[DFT-LDA] bcc Fe in Im-3m: elastic constant C12 = 192.1 GPa, elastic constant C44 = 131.2 GPa, largest spin moment on one atom = 2.203 μB; vs experiment: C12 = 141 GPa (α, single crystal), C44 = 116 GPa (bcc, 250 K), ordered moment = 2.175 μB (α, for Fe, 300 K, spin moment)
[GGA-PBEsol] fcc Co: elastic constant C12 = 195.9 GPa, elastic constant C44 = 166.6 GPa, largest spin moment on one atom = 1.560 μB, Poisson's ratio (Hill average) = 0.292, longitudinal speed of sound in a polycrystal = 6.481 km/s, transverse speed of sound in a polycrystal = 3.513 km/s; vs experiment: C12 = 160 GPa (298 K), C44 = 92 GPa (298 K), Poisson's ratio = 0.337 (β (fcc), 298 K); Co (P63/mmc): longitudinal speed of sound = 5.88 km/s (293 K), transverse speed of sound = 3.04 km/s (polycrystal); Co (cubic close-packed (fcc), nanocrystalline, Fm-3m): ordered moment = 1.8 μB (film, 21.6 nm, for Co, 300 K, SQUID magnetometry)